Calculated properties

[HISS] cubic cuprous oxide (Pn-3m), at 4 GPa: calculated E_g = 2.89 eV; vs observed: Cu2O (cuprite, Pn-3m) at ambient pressure: band gap 2.0 eV
[r²SCAN+SOC] LaV2Si2C (P4/mmm), on the lattice of LaMo2Si2C: near-Fermi-level density of states (DOS, window half-width ≈ 0.2 eV) = 0.660 states/eV per atom
[r2SCAN] monoclinic Li4Sr3Sn2N6 (C2/m): V/N = 14.5 Å³/atom
[HSE06] trigonal TiMoSi3C5 (P3m1), (0001) biaxial strain, ε = -1%: calculated E_g = 0.00 eV
[PBEsol] tetragonal PdPtB2 (I-4m2), at 4.5 GPa (remark: without LO-TO splitting): highest optical phonon frequency at Γ = 996 cm⁻¹
[HSE06] NaNbS2 (P-6m2): calculated E_g = 1.00 eV
[N12-SX] trigonal CaAg2Se2 (P-3m1): calculated E_g = 1.45 eV
[HSE06] Zr4AsP (Imma): B_0 = 140 GPa
[r2SCAN] cubic PtCu2Al (F-43m): formation energy from the elements = -0.49 eV/atom
[r²SCAN+rVV10] orthorhombic Ti3Mn (Immm), at 3 GPa: V/N = 14.7 Å³/atom
[r²SCAN+D3(BJ)] trigonal TaMoS3Te (P3m1), (0001) biaxial strain, ε = +2%: a-axis length = 3.386 Å, unit cell dimension c = 12.70 Å, mass density = 6.594 g/cm^3, mean nearest-neighbor separation = 2.506 Å, minimum first-shell coordination distance d_min of S = 2.440 Å, longest S–neighbour distance in the first coordination sphere = 2.458 Å
[LDA] hexagonal cadmium diphosphide (P6_3/mmc) (remark: doubtful: it relaxed to a cell whose proportions differ from the given one's by over 8%): V/N = 19.5 Å³/atom; vs observed: CdP2 (Pna21): volume 23.07 Å³/atom (diffraction)
[r2SCAN] tetragonal Au4Cu (I4/mmm): electron-phonon resistivity at 300 K = 3.3 μΩ-cm
[PBEsol] wurtz-stannite Ag2ZnSiS4, (001) biaxial strain, ε = +2% (remark: without LO-TO splitting): highest optical phonon frequency at Γ = 508 cm⁻¹
[LDA] tetragonal NbNi4 (I4/m), using the NbPt4 cell parameters: near-Fermi-level density of states (DOS, window half-width ≈ 0.2 eV) = 1.674 states/eV per atom
[PET-OMAD-S (machine-learned potential)] cubic NiAlGe (F-43m), at 4 GPa (remark: without LO-TO splitting): highest optical phonon frequency at Γ = 312 cm⁻¹